{"formula": "HfTiNi2Si8", "sg": "P2/m", "xc": "hybrid DFT (HSE06)", "formation energy [eV per atom]": -0.35}
{"formula": "Sc3Ir3Co3Al2In", "sg": "Imm2", "xc": "HSE12s", "average DOS within approximately ±0.4 eV of the Fermi level [states/eV per atom]": 0.174, "mixing energy relative to ScIrCoAl and ScIrCoIn in the F-43m structure [meV per atom]": 5.862}
{"formula": "BeZnCd4S6", "sg": "Cm", "xc": "DFT (r2SCAN)", "mean atomic volume [A^3/atom]": 22.1}
{"formula": "LaGe", "sg": "Pnma", "xc": "hybrid DFT (HSE06)", "average DOS within approximately ±0.2 eV of the Fermi level [states/eV per atom]": 0.642}
{"formula": "Ca2ZnSn", "sg": "P4/mmm", "xc": "DFT (LDA)", "formation energy [eV per atom]": -0.49}
{"formula": "Sb2CrO2Te3", "sg": "I4/mmm", "xc": "HISS", "mean atomic volume [A^3/atom]": 21.2}
{"formula": "CaBiPO6", "sg": "P312", "xc": "DFT (r2SCAN)", "formation energy [eV per atom]": -1.92}
{"formula": "RuZn2Ge", "sg": "P63/mmc", "xc": "DFT (r2SCAN)", "ρ_calc [g/cm³]": 8.237, "avg. NN distance rNN [Å]": 2.483, "unit-cell parameter a [Å]": 4.097, "c lattice constant [Å]": 8.445, "Ru-site bond length averaged over the 11 nearest neighbours [Å]": 2.676}
{"formula": "FeNiP", "sg": "P-62m", "case": "applied [11-20]–[0001] shear of +5.4%", "xc": "DFT (LDA)", "average DOS within approximately ±0.2 eV of the Fermi level [states/eV per atom]": 0.726, "spin polarisation in the vicinity of the Fermi level [%]": -65.86, "max. atomic spin moment ms [μ_B]": 1.296}
{"formula": "VPd2", "sg": "Immm", "case": "-1.6% uniaxial strain along [001]", "xc": "AM05", "mean atomic volume [A^3/atom]": 13.7, "expt.": "unstrained VPd2 (Immm): volume 14.18 Å³/atom (diffraction)"}
{"formula": "BaAsBS4", "sg": "C2/m", "xc": "DFT (r2SCAN)", "ρ_calc [g/cm³]": 3.240, "avg. NN distance rNN [Å]": 2.101, "unit-cell parameter a [Å]": 16.00, "cell length b [Å]": 6.146, "c lattice constant [Å]": 7.507, "angle between the a and c axes of the conventional cell [degrees]": 102.8}
{"formula": "Ga2O3", "sg": "Pnma", "xc": "DFT (r2SCAN)", "static dielectric constant κ": 8.1, "expt.": "Ga2O3 (C2/m): static permittivity 10 (approximate)"}
{"formula": "Ag2HgBr2I2", "sg": "P1", "case": "+1.5% isotropic strain within the (010) plane", "xc": "GFN1-xTB (tight binding)", "mean atomic volume [A^3/atom]": 35.9}
{"formula": "HfSn5Se12", "sg": "C2", "xc": "DFT-PBEsol", "electron band mass [mₑ]": 0.56}
{"formula": "Ti2W", "sg": "P-3m1", "xc": "OFR2", "mean atomic volume [A^3/atom]": 16.1}
{"formula": "TiAl3-type TaPd3", "case": "+1.2% strain applied along the [100] axis", "xc": "hybrid DFT (HSE06)", "average DOS within approximately ±0.2 eV of the Fermi level [states/eV per atom]": 0.272, "mean Fermi velocity ⟨vF⟩ [10⁵ m/s]": 6.855, "strain energy [meV per atom]": 1.097, "σ (uniaxial, tension positive) [GPa]": 1.966}